{"formula": "TiNi2Al3", "sg": "P-3m1", "case": "on the lattice of CoNi2Al3", "xc": "HSE", "calculated band gap [eV]": 0.00}
{"formula": "D022 TiAl3", "sg": "I4/mmm", "xc": "HSE", "D(E) averaged from about 0.2 eV below to about 0.2 eV above EF [states/eV per atom]": 0.329, "average electron speed at the Fermi level [10⁵ m/s]": 6.202}
{"formula": "Al2 Bi3 In1", "sg": "Imm2, orthorhombic", "xc": "GGA-PBEsol", "calculated band gap [eV]": 0.00}
{"formula": "Ir1 Li1 S2", "sg": "P-3m1, trigonal", "xc": "TASK", "calculated band gap [eV]": 1.70}
{"formula": "Ag1 Bi1 Cu1", "sg": "I4mm, tetragonal", "case": "lattice parameters set to AgCuIn values", "xc": "r²SCAN", "remark": "doubtful: it relaxed to a cell whose proportions differ from the given one's by over 8%", "frequency of the lowest Γ-point optical mode (negative values denote imaginary frequencies) [1/cm]": 81.69}
{"formula": "Ir1 Nb1 W2", "sg": "P42/mmc, tetragonal", "xc": "r²SCAN", "D(E) averaged from about 0.2 eV below to about 0.2 eV above EF [states/eV per atom]": 1.068}
{"formula": "Cr1 Ti5", "sg": "P-1, triclinic", "xc": "HSE", "frequency of the lowest Γ-point optical mode (negative values denote imaginary frequencies) [1/cm]": 114.3}
{"formula": "C2GeSi7", "sg": "R3m", "xc": "PET-OMAD-S (machine-learned potential)", "volume [Å^3/atom]": 15.9}
{"formula": "C1 Mo2", "sg": "P-3m1, trigonal", "xc": "r²SCAN", "frequency of the lowest Γ-point optical mode (negative values denote imaginary frequencies) [1/cm]": 192.6}
{"formula": "Al2 O3", "sg": "P63/mmc, hexagonal", "case": "under 12 GPa", "expt.": "Al2 O3 (R-3c) at ambient pressure: volume 8.47 Å³/atom (diffraction)", "xc": "GGA-PBEsol", "volume [Å^3/atom]": 8.7}
{"formula": "Al5P3Sb2", "sg": "R3m", "xc": "r²SCAN", "hole effective mass (harmonic mean over directions) [m₀]": 0.267}
{"formula": "Mg1 Sr1 Zn2", "sg": "R3m, rhombohedral", "xc": "r2SCAN+D3(BJ)", "D(E) averaged from about 0.2 eV below to about 0.2 eV above EF [states/eV per atom]": 0.499, "average electron speed at the Fermi level [10⁵ m/s]": 6.242}
{"formula": "Ca1 Se3 Sn2", "sg": "P-3m1, trigonal", "xc": "r2SCAN+SOC", "volume [Å^3/atom]": 27.3}
{"formula": "B1 Bi1 Ga3 P3", "sg": "Amm2, orthorhombic", "xc": "r2SCAN+D3(BJ)", "calculated band gap [eV]": 0.56}
{"formula": "Al3 Pd2 Ru1", "sg": "P4/mmm, tetragonal", "xc": "r2SCAN+rVV10", "volume [Å^3/atom]": 13.7}
{"formula": "Au1 Mg1 Sb1", "sg": "F-43m, cubic", "case": "lattice parameters set to MgPtSb values", "xc": "GGA-PBEsol", "calculated band gap [eV]": 0.00}
{"formula": "AlAsSiS", "sg": "P3m1", "xc": "PBEsol on HSE06 bands + SOC", "remark": "doubtful", "hole mobility along the c axis at 300 K [cm²/Vs]": 231.1}
{"formula": "Co3 Ru1 Sc2", "sg": "R-3m, rhombohedral", "xc": "r²SCAN", "heat of formation [eV atom⁻¹]": -0.35}
{"formula": "Co1 Cr1 Se2", "sg": "P-31m, trigonal", "xc": "r²SCAN", "D(E) averaged from about 0.4 eV below to about 0.4 eV above EF [states/eV per atom]": 0.432, "spin polarization P close to the Fermi level [%]": 58.35, "maximum spin magnetic moment on a single atom [Bohr magnetons]": 3.428}
{"formula": "InSe", "sg": "I4/mcm", "xc": "PET-OMAD-S (machine-learned potential)", "highest Γ-point phonon frequency of the simulation cell [1/cm]": 229.6}
{"formula": "Ba2HfS2Se2", "sg": "I4/mmm", "case": "+2.4% biaxial strain in the (001) plane", "xc": "PET-OMat-S (machine-learned potential)", "remark": "without LO-TO splitting", "highest optical phonon frequency at Γ [1/cm]": 276}
{"formula": "CaScGa", "sg": "P4/nmm", "xc": "GGA-PBEsol", "elastic constant C33 [GPa]": 66.38, "elastic constant C44 [GPa]": 19.57, "direction-averaged ωp [eV]": 2.044, "intraband plasma frequency ωp (E ∥ ab) [eV]": 2.138, "c-axis unscreened plasma energy [eV]": 1.842, "mean ρ0 × λ over crystal directions [10⁻¹⁶ Ω m²]": 36.41}
{"formula": "As4 Cu1 Zr2", "sg": "P-4m2, tetragonal", "case": "-0.75% equibiaxial strain in (001)", "xc": "MACE-MPA-0 (machine-learned potential)", "volume [Å^3/atom]": 18.3}
{"formula": "ordered Ga2Se0.5Te2.5", "sg": "R-3m, rhombohedral", "case": "lattice parameters set to Sb4SeTe5 values", "xc": "HSE", "calculated band gap [eV]": 0.00}
{"formula": "Cr3WCu4Al4", "sg": "I4mm", "xc": "HSE", "heat of formation [eV atom⁻¹]": 0.10}
{"formula": "ordered MgS0.5Se0.5", "sg": "P3m1, trigonal", "xc": "GGA-PBEsol", "calculated smallest direct gap [eV]": 2.739}
{"formula": "stannite Cu2ZnSiTe4", "case": "uniaxial strain ∥ [110]: +1.5%", "expt.": "unstrained Cu2ZnSiTe4 (tetragonal, I-42m): band gap 1.47 eV", "xc": "B3LYP", "calculated band gap [eV]": 1.18}
{"formula": "MgZn2Ge3", "sg": "Cmmm", "xc": "PBEsol+D3(BJ)", "D(E) averaged from about 0.2 eV below to about 0.2 eV above EF [states/eV per atom]": 0.360}
{"formula": "N1 Sc2 Ti1", "sg": "Immm, orthorhombic", "xc": "PET-OMAD-S (machine-learned potential)", "bulk modulus [GPa]": 89}
{"formula": "Au1 Na1 S3", "sg": "C2/c, monoclinic", "xc": "PET-OMat-S (machine-learned potential)", "volume [Å^3/atom]": 25.7}
{"formula": "ordered Sn0.375Si0.125Ge0.5", "sg": "Cm, monoclinic", "case": "under 0.5 GPa", "xc": "SCAN", "calculated band gap [eV]": 0.00}
{"formula": "ordered SrZr0.5Ti0.5O3", "sg": "C2/m, monoclinic", "case": "+0.8% equibiaxial strain in (001)", "xc": "r2SCAN+D3(BJ)-ATM", "volume [Å^3/atom]": 13.0}